As measured, unstrained PdK2C2 (P-3m1) has a highest zone-centre phonon of 1850 cm⁻¹ (powder, Raman). PdK2C2 in P-3m1 ([0001] axis strained uniaxially by +0.5%) was studied in PBEsol (remark: without LO-TO splitting), where its highest zone-center phonon equals 1815 cm⁻¹. AlB2-type molybdenum diboride (pressure: 5 GPa) was studied in PBEsol (remark: without LO-TO splitting), where its highest zone-center phonon equals 866 cm⁻¹. RuAl (ruthenium monoaluminide) in P-6m2 (at the lattice parameters of RuCu) was studied in PBEsol (remark: without LO-TO splitting), where its highest zone-center phonon equals 359 cm⁻¹. Within LDA, SnRhMgLi in F-43m (remark: without LO-TO splitting) is found to have a highest zone-center phonon of 377 cm⁻¹. Within r²SCAN, L12 Ni3Ge in Pm-3m (pressure: 4 GPa) (remark: without LO-TO splitting) is found to have a highest zone-center phonon of 309 cm⁻¹. As measured, unstrained LuH2 (Fm-3m) has a highest zone-centre phonon of 1200 cm⁻¹ (powder, Raman spectroscopy). Within r²SCAN, fluorite-type lutetium dihydride in Fm-3m ((001)-plane biaxial strain: +0.75%) (remark: without LO-TO splitting) is found to have a highest zone-center phonon of 1216 cm⁻¹. In the lab, CeO2 (fluorite, Fm-3m) at ambient pressure shows a highest zone-centre phonon of 465 cm⁻¹. Within PBEsol, ceria (ceric oxide) in Fm-3m (pressure: 6 GPa) (remark: without LO-TO splitting) is found to have a highest zone-center phonon of 455 cm⁻¹. Within PBEsol, wurtzite magnesium selenide in P63mc ((0001)-plane biaxial strain: -1%) (remark: without LO-TO splitting) is found to have a highest zone-center phonon of 296 cm⁻¹. Within PET-OMAD-S (machine-learned potential), A15 IrNb3 (remark: without LO-TO splitting) is found to have a highest zone-center phonon of 276 cm⁻¹. BiLa2 in I4/mmm was studied in PET-OMAD-S (machine-learned potential) (remark: without LO-TO splitting), where its highest zone-center phonon equals 142 cm⁻¹. In the lab, SiO2 (P3221) shows a highest zone-centre phonon of 1157 cm⁻¹ (1.5 K, infrared reflectivity fit). α-quartz SiO2 in P3221 was studied in rigid-ion Morse (force field) (remark: without LO-TO splitting), where its highest zone-center phonon equals 1052 cm⁻¹. Within PBEsol, NbGa3 in I4/mmm (remark: without LO-TO splitting) is found to have a highest zone-center phonon of 251 cm⁻¹.